Computed values

Calculations on B4 Ho1 Ta1 [No. 191] with r2SCAN yield an energy of formation of -0.82 eV per atom.
Calculations on cubic boron arsenide (temperature: 300) with r2SCAN yield a lattice thermal conductivity along c at 300 K by the Boltzmann equation in r2SCAN of 1409.03 W/(m K). Measurements on BAs (F-43m) find a thermal conductivity of 1000 W/(m K).
With PBEsol, we obtain for rock-salt lanthanum bismuthide a volume of 35.2 Å³ per atom.
With HSE06, we obtain for Br1 F1 Sn1 [No. 62] a calculated band gap of 3.49 eV.
With r2SCAN+rVV10, we obtain for PbIBr (lead bromide iodide) [No. 62] a calculated least direct gap of 3.23 eV.
With r2SCAN, we obtain for C1 Mg1 O6 Re1 [No. 2] an energy of formation of -1.94 eV per atom.
With isotropic Eliashberg theory in r2SCAN, we obtain for Ga1 Pt6 Zn1 [No. 225] a superconducting temperature by isotropic Eliashberg theory in r2SCAN of 2.3 K.
With r2SCAN, we obtain for Be1 H1 Na2 Sb1 [No. 160] a density of 3.03 g/cm³, an energy above competing phases of 66 meV/atom and a cohesive energy of 2.46 eV/atom.
Calculations on half-Heusler LiCdSb with r2SCAN yield a density of 5.36 g/cm³, an energy above competing phases of -52 meV/atom and a cohesive energy of 2.21 eV/atom.
Calculations on ZnGeClF3 [Pmn21] with r2SCAN+D4 yield a calculated band gap of 5.05 eV.
Calculations on K2MgMo2O8·2H2O [No. 2] with HSE06 yield a calculated band gap of 5.93 eV.
With r2SCAN, we obtain for F7 Ga1 Hf1 [No. 67] an energy of formation of -3.52 eV per atom.
Calculations on Br2 I1 Ir1 [No. 12] with r2SCAN+rVV10 yield a mean electron mass of 1.61 electron masses.
Calculations on Cl6 Hf1 Hg2 [No. 2] with HSE06+D3 yield an energy of formation of -1.43 eV per atom.
With r2SCAN, we obtain for Sr1 Te2 Tl2 [No. 164] a volume of 38.9 Å³ per atom.
Calculations on Cl6 Cu1 Ho1 Sn1 [No. 148] with HSE06 (remark: 4f levels left out) yield a calculated least direct gap of 4.33 eV.
With r2SCAN+rVV10, we obtain for As2Se3 (arsenic triselenide) [No. 5] an energy of formation of -0.12 eV per atom. When As2Se3 (phase not stated) is measured, the formation enthalpy is -103 kJ/mol (single crystal, 298.15 K, uncertainty 21 kJ/mol, direct synthesis calorimetry).
Calculations on NiAs-type titanium monoantimonide [No. 194] with r2SCAN+rVV10 yield a density of 6.46 g/cm³, an energy above competing phases of -35 meV/atom, a cohesive energy of 4.43 eV/atom and a states at Fermi level of 0.83 per eV per atom.
With r2SCAN+rVV10, averaged at 300 K, we obtain for Ge1 S5 Sr4 [No. 11] a mean hole mass of 0.56 mₑ.
Calculations on B10 Co3 Nb5 [No. 12] with r2SCAN yield a volume of 9.4 Å³ per atom.
With r2SCAN+rVV10, we obtain for TlScS2 [P63/mmc] a calculated band gap of 1.15 eV. When TlScS2 (P63/mmc) is measured, the band gap is 1.51 eV (optical).
With r2SCAN, we obtain for Br5 La1 Sr1 [No. 14] a net moment of 0.00 μB per atom.
Calculations on Al2 Mg1 S2 Te2 [No. 166] with r2SCAN+rVV10 yield a hole mass in the heaviest direction of 2.89 mₑ, a holes' distance to the next band at their edge of 0.00 eV, an electrons' least distance to the next band, among the states near their edge of 0.16 eV, a holes' least distance to the next band, among the states near their edge of 0.00 eV and a complexity factor of the electrons of 9.7.
With r2SCAN, for one domain at 0 K, we obtain for Ag1 Al1 Ge1 Se4 [No. 82] a size of the longitudinal piezoelectric coefficient d along c of 0.0 pC/N.